First-principles data

When PtNiSi2 (Pmc21) is calculated with r2SCAN, the λep is 0.273 and the electron MFP at 300 K is 10.56 nm.

We ran optB88-vdW on In4Si3GeO14 (P1) (remark: doubtful: it includes the strain energy of another functional's geometry) and found that its energy relative to the composition-weighted average of In2Si2O7 and In2Ge2O7 in their P21/c forms is 4.147 meV/atom.

When NiAu3In2 (P-3m1) is calculated with HISS, the mean atomic volume is 17.4 A^3/atom.

When VSi5C6 (P3m1) is calculated with MS-B86bl, the net magnetic moment μ is 0.08 μ_B/atom.

We ran PBEsol+D3(BJ)+U on CuAgZnSnS4 (I-4) and found that its mean atomic volume is 20.0 A^3/atom.

We ran HSE06 on Lu6Pb3O2 (I4/mmm) and found that its calculated energy band gap is 0.00 eV.

When EuAgTeF (P4/nmm) is calculated with LDA+U, the net magnetic moment μ is 1.75 μ_B/atom.

We ran r²SCANh+SOC on Cs2TiBr5I (I4mm) ((110) in-plane biaxial strain of -1%) and found that its calculated lowest direct bandgap is 1.877 eV, its elastic strain energy is 0.411 meV/atom and its ⟨σ∥⟩ (tension positive) is -0.185 GPa.

When B19 TiAu ((001) in-plane biaxial strain of +0.5%) is calculated with HSE06, the mean atomic volume is 17.0 A^3/atom. As measured, unstrained TiAu (Pm-3m) has a volume of 17.23 Å³/atom (diffraction).

When Heusler ScPd2In (Fm-3m) is calculated with LAK, the formation energy is -0.79 eV/atom.

We ran r2SCAN on V2W3C5 (Amm2) and found that its λep is 0.668 and its electron MFP at 300 K is 3.010 nm.

We ran r2SCAN on RuSn (Pm-3m) and found that its calculated energy band gap is 0.00 eV.

When GaIn3PAs3 (Cm) is calculated with LAK (remark: doubtful: it includes the strain energy of another functional's geometry), the formation energy is -0.44 eV/atom.

We ran PBEsol on In4Ga2As3Sb3 (P3m1) (ε_[1-100] = +1%, uniaxial) (remark: without LO-TO splitting) and found that its highest optical phonon frequency at Γ is 241 cm^-1.

When In2GaAsP2 (Imm2) is calculated with TASK, the calculated lowest direct bandgap is 1.597 eV.

When ZrTaRu2 (P4/mmm) is calculated with PET-OMat-S (machine-learned potential) (remark: without LO-TO splitting), the highest optical phonon frequency at Γ is 206 cm^-1.